| Formula | Space group | Method | V/N [Å³/atom] | measured |
|---|---|---|---|---|
| cubic barium titanate | Pm-3m | rigid-ion Morse (force field) | 13 | volume 12.86 Å³/atom (diffraction) |
| Ca2TiSnO6 | R3 | PBEsol+U | 13 | - |
| ZrWSi | P-62m | PET-OMat-S (machine-learned potential) | 17 | - |
| Cd2Y2Cs2TeSe5 | Amm2 | PET-OMat-S+D3(BJ) (machine-learned potential) | 32 | - |
| potassium niobate (KNbO3) | Amm2 | DFT (r2SCAN) | 13 | volume 12.94 Å³/atom (diffraction) |
| GaInSSe | R3m | PBE+D3(BJ) | 25 | - |
| HfRb2I2Cl4 | I4/mmm | SevenNet-0 (machine-learned potential) | 37 | - |
| ZnTe | F-43m | DFT-PBEsol | 28 | volume 28.22 Å³/atom (diffraction) |
| In6Al2As5PSb2 | Imm2 | DFT-PBE | 29 | - |
| Sn3GeO8 | I-42m | revPBE | 12 | - |
| CuLi | P4/mmm | DFT-PBEsol | 12 | - |
| Al4NiPt2Ru | Pmmm | DFT-PBE | 14 | - |
| anatase-type tin dioxide | I41/amd | DFT-PBEsol | 14 | SnO2 (P42/mnm): volume 11.92 Å³/atom (diffraction) |
| Cd4Zn2SSe5 | P1 | DFT (r2SCAN) | 26 | - |
| InGaSeTe | P3m1 | MACE-MPA-0+D3(BJ) (machine-learned potential) | 30 | - |
| Ca2SrF6 | C2/m | DFT (LDA) | 13 | - |
| Ga2InAl7As4Sb6 | Pm | PET-MAD-S 1.6 (machine-learned potential) | 27 | - |
| Na5KSb2 | P3m1 | DFT (r2SCAN) | 31 | - |
| IrMn3 | P63/mmc | CHGNet 0.3.0 (machine-learned potential) | 12 | - |
| Pd2BaPAs | P4mm | DFT-PBE | 22 | - |
| PtCo3Fe4 | P4/mmm | PET-OMat-S (machine-learned potential) | 12 | - |
| PdNa2As2 | Cmcm | PET-MAD-S 1.6+D3(BJ) (machine-learned potential) | 22 | - |
| MgAuCa6 | C2/m | PET-OMAD-S (machine-learned potential) | 33 | - |
| GdYGe2 | Amm2 | PET-OMat-S (machine-learned potential) | 23 | - |
| RhRu3 | Cmcm | DFT-PBE | 14 | - |
| HfTeF2 | P4/mmm | DFT-PBEsol | 23 | - |
| Sn2S3Te | Pmc21 | DFT (LDA) | 24 | - |
| Ni3CoSi8 | Pm-3m | PET-OMat-S (machine-learned potential) | 13 | - |
| Zn2Al3 | P-1 | DFT-PBEsol | 16 | - |
| ZrNF | P21/c | DFT-PBEsol | 12 | - |
| VSc2N3 | P-3m1 | DFT (LDA) | 10 | - |
| ZrTiGe2O8 | Immm | MACE-MPA-0 (machine-learned potential) | 11 | - |